Computed values

In7PBi4Sb2 [R3m] | DFT (PBEsol) | density 6.474 g/cm³ | mean distance to the nearest neighbour 2.800 Å | lattice constant a 4.625 Å | lattice constant c 79.52 Å | mean distance from the Bi site to its 4 nearest neighbours 2.878 Å
Fe₆In₂SnSb (iron indium tin antimonide) [P6̄m2], AFM, alternating (112̄0) planes | r2SCAN meta-GGA | density 7.761 g/cm³ | mean distance to the nearest neighbour 2.540 Å
B2 PtZr | r2SCAN meta-GGA | density 12.74 g/cm³ | mean distance to the nearest neighbour 2.894 Å | lattice constant a 3.342 Å | mean distance from the Pt site to its 8 nearest neighbours 2.894 Å [measured: a = 3.31 Å (diffraction)]
intermetallic Co₅CuAl₄ [P4/mmm] | DFT (PBEsol) | density 6.942 g/cm³ | mean distance to the nearest neighbour 2.425 Å | lattice constant a 2.822 Å | lattice constant c 14.00 Å | mean distance from the Co site to its first shell of neighbours 2.525 Å
K₂HgSiTe₄ [P4₂/mcm], P4̄2m ordered phase, 0% dissimilar pairs | HSE06 hybrid DFT | density 5.274 g/cm³ | mean distance to the nearest neighbour 2.903 Å | lattice constant a 8.686 Å | lattice constant c 6.820 Å
intermetallic V₄RhPt [F4̄3m], +3.6% (001) biaxial strain | r2SCAN meta-GGA | density 10.07 g/cm³ | mean distance to the nearest neighbour 2.528 Å | shortest distance from Rh to its first shell of neighbours 2.762 Å | longest distance from Rh to its first shell of neighbours 2.998 Å | strain normal to the (001) plane -3.875 %
intermetallic Mo₃Pt₂Cu₃ [R32] | r2SCAN meta-GGA | density 12.47 g/cm³ | mean distance to the nearest neighbour 2.545 Å | lattice constant a 7.318 Å | lattice constant c 7.482 Å | mean distance from the Pt site to its 12 nearest neighbours 2.774 Å
intermetallic NbIrNiAl [P4₂/mmc] | r2SCAN meta-GGA | density 10.77 g/cm³ | mean distance to the nearest neighbour 2.655 Å | lattice constant a 4.492 Å | lattice constant c 5.666 Å | mean distance from the Ni site to its 14 nearest neighbours 2.829 Å